Computed values

[PBE0@PBE] YNbO4 (P2/c): theoretical band gap = 6.11 eV [lab value: YNbO4 (C2/c): band gap 4.4 eV (transmittance)]
[r2SCANh] C40 CrSi2 (P6_222), niobium on the chromium site, on 1 of 9 sublattice sites (remark: doubtful: the k-mesh, or the interpolation on it, may be too coarse): theoretical widest gap near the Fermi level = 0.550 eV, theoretical gap between filled and empty levels = 0.000 eV, net spin moment of the cell = 0.250 μB, largest spin moment on one atom = 0.155 μB [lab value: undoped CrSi2 (P6222): band gap 0.34 eV (300 K, bulk sample)]
[DFT-PBEsol] CrSn2 (P6422), (0001) surface, 5.0 Å film: work function = 4.17 eV
[DFT-PBEsol] ordered Mg0.5Zn0.5O (P3m1), neutral vacancy on the zinc sublattice, 36 atoms per supercell: mean outward shift of the defect site's first shell of neighbours = 0.283 Å, largest shift of a host atom = 0.627 Å
[CHGNet 0.3.0 (machine-learned potential)] cotunnite PbF2, (001) facet, 15.7 Å thick layer: surface energy = 0.16 J/m2
[PET-OMat-S+D3(BJ) (machine-learned potential)] ordered In0.5Ga0.5Se0.5Te0.5 (R3m): lowest optical phonon at the zone centre (negative if imaginary) = 39.64 cm⁻¹
[rev-vdW-DF2] HfO2 (Pca21), (100) surface, 5.3 Å film: ionization potential = 7.50 eV
[DFT (LDA)] In2Bi (P63/mmc), neutral Bi vacancy, 36-atom cell, In-rich: formation energy = 0.88 eV
[DFT-PBEsol] Cu, neutral oxygen interstitial defect, 27 atoms per supercell, pure elements as reference (remark: doubtful): formation energy = 0.42 eV
[DFT-PBE] AuAg (R-3m), (10-10) facet, 4.2 Å thick layer: surface energy = 0.79 J/m2
[DFT-PBEsol] ZrGe2 (Cmcm), (010) facet, 22.3 Å thick layer: work function = 4.28 eV
[DFT-PBEsol] ordered NbW0.5Mo0.5O4 (Pmmm), arsenic on the oxygen site (next to 1 Nb and 2 W), 6.25% As doping: lattice constant a = 2.871 Å, lattice constant b = 6.839 Å, lattice constant c = 7.301 Å, mean distance from the doped site to its 3 nearest neighbours = 2.298 Å, change in volume per atom = 5.731 %
[rev-vdW-DF2] Sb4SSe3Te2 (Cm), sheet, 1 layer (remark: doubtful): electron affinity = 5.08 eV
[DFT-PBEsol] VSi2 (Fddd), (001) facet, 8.3 Å thick layer: work function = 4.26 eV [lab value: VSi2 (P6222): work function 3.2 eV (298 K)]
[DFT-PBEsol] CrPAs (C2/m): volume = 13.4 Å³/atom
[DFT-PBE] CsW3O9 (P6/mmm), neutral vacancy on the tungsten sublattice, 26 atoms per supercell, pure elements as reference (remark: doubtful: it includes the strain energy of another functional's geometry): formation energy = 15.31 eV
[DFT-PBE] Hf2TaC3 (C2/m), (100) surface, 13.6 Å film (remark: doubtful: the k-mesh, or the interpolation on it, may be too coarse): density of states within about 0.2 eV of the Fermi level = 0.179 states/eV per atom
[WC] FeSi-type PtAl, (001) facet, 9.8 Å thick layer: density of states within about 0.2 eV of the Fermi level = 0.327 states/eV per atom
[DFT (LDA)] tetragonal FeTe (remark: doubtful: it includes the strain energy of another functional's geometry): formation energy = 0.01 eV/atom
[DFT-PBE] Al6C3SeS2 (P31m): theoretical smallest direct gap = 1.958 eV
[PET-OMat-S (machine-learned potential)] Ti2ReRu (Fm-3m), Cr substituting for Re, 1 in 8: substitution energy = 0.91 eV
[PBE+D3] ordered Ga0.4Al0.6P0.6As0.4 (R3m), (11-20) facet, 7.9 Å thick layer: theoretical band gap = 1.28 eV
[DFT-PBEsol] TiO2(B) (C2/m), (110) facet, 3.6 Å thick layer: mean distance to the nearest neighbour = 1.817 Å, distance between the film's outermost nuclei = 2.944 Å, shortest distance between two atoms = 1.784 Å
[DFT (LDA)] Co2NiSi6 (Immm), (100) facet, 3.8 Å thick layer (remark: doubtful: it includes the strain energy of another functional's geometry): surface energy = 1.94 J/m2